Simulation summary

Measurements on YN (Fm-3m) find a density of 5.887 g/cm³ (X-ray) and a cohesive energy of 1197 kJ/mol (heats of formation). Within r²SCAN, YN (space group P63/mmc) is found to have a theoretical density of 5.71 g cm⁻³ and a cohesion energy of 6.05 eV atom⁻¹. tetragonal Cu3Hg2Ga3Ge4Te16 (space group P-4) was studied in strained cells' levels (r2SCAN, without spin-orbit coupling), where its electron deformation potential equals 0.8 eV. Within r2SCAN+rVV10, trigonal In2Ge3SiS2 (space group P3m1) is found to have an incompressibility of 45 GPa. The (10-10) surface of ScMg3Al5C6 (space group P31m) was studied in r²SCAN, where its surface energy per unit area equals 2.40 J m⁻². tetragonal ordered Hf0.5Ti0.5O2 (space group I41md) was studied in PBE0, where its high-frequency dielectric constant equals 4.94, its lowest zone-centre optical mode frequency equals 10 1/cm and its frequency of the highest optical mode at the Γ point (LO–TO splitting included) equals 823 1/cm. trigonal MgCd2Sb2 (space group P-3m1) was studied in r²SCAN, where its net magnetic moment μ equals 0.00 Bohr magnetons per atom. ZnGa2SnN4 (space group I-42m) (temperature: 300, grain: 20) was studied in Boltzmann equation in PET-MAD, on a structure that the potential relaxed and DFT didn't, where its average lattice thermal conductivity at 300 K for a grain size of 20 nm (BTE, machine-learning potential) equals 10.45 W m-1 K-1. When MoTe2 (P63/mmc) is measured, the volume is 24.96 Å³/atom (diffraction). 3R-molybdenum ditelluride (space group R3m) was studied in vdW-DF-cx, where its volume equals 24.8 A^3/atom. LaNdRhIrO6 (space group R3) was studied in r²SCAN, where its volume equals 12.3 A^3/atom. Within r2SCAN, static, by perturbation theory, monoclinic niobium oxytriiodide (NbOI3) (space group Cm) is found to have a static Kurtz–Perry effective NLO coefficient dKP of 34.13 pm/V and a largest static nonlinear optical coefficient d for parallel polarisations of 51.88 pm/V. monoclinic CsKCdSiTe4 (space group C2/c) (temperature: 300) was studied in Boltzmann equation in PET-MAD, on a structure that the potential relaxed and DFT didn't, where its mean lattice thermal conductivity κL at 300 K (BTE, machine learning potential) equals 0.26 W m-1 K-1, its maximum directional lattice thermal conductivity κ_lat at T = 300 K (BTE with MLIP force constants) equals 0.29 W m-1 K-1, its lattice contribution to the thermal conductivity at 300 K, minimized over direction (Boltzmann equation, ML interatomic potential) equals 0.24 W m-1 K-1, its max-to-min anisotropy ratio of the phonon thermal conductivity at 300 K from BTE calculations with a machine-learned force field equals 1.21, its average lattice thermal conductivity without isotope scattering at 300 K from the Boltzmann transport equation with a machine-learned interatomic potential equals 0.27 W m-1 K-1 and its average phonon linewidth-to-frequency ratio at 300 K from the Boltzmann transport equation with a machine-learned interatomic potential equals 5.86 %. orthorhombic Ga5AsN6 (space group Cmc21) was studied in TASK, where its excess of the minimum direct energy gap over Eg (DFT, TASK functional) equals 0.13 eV. tetragonal CoCu2Ga2 (space group I4/mmm) was studied in r²SCAN, where its incompressibility equals 157 GPa. Within r²SCAN, hexagonal Cu3GeTe2 (space group P63/mmc) is found to have a volume of 20.5 A^3/atom. Within rev-vdW-DF2, monoclinic SrPb2BiAuS5 (space group Cm) is found to have a formation energy per atom of -0.77 eV atom⁻¹. Within r²SCAN, Sr2ZrNbO6 (space group C2/m) is found to have a current spin polarisation (positive for majority spin) of 0.00 %, a ħω_p (minimum over directions) of 3.14 eV, a maximum directional plasma frequency ωp,max of 3.36 eV, a bulk resistivity times mean free path, ρ0λ of 21.5 10⁻¹⁶ Ω m², a resistivity × electron MFP, best axis of 20.6 10⁻¹⁶ Ω m² and a ρλ figure of merit along the least favorable axis of 22.6 10⁻¹⁶ Ω m².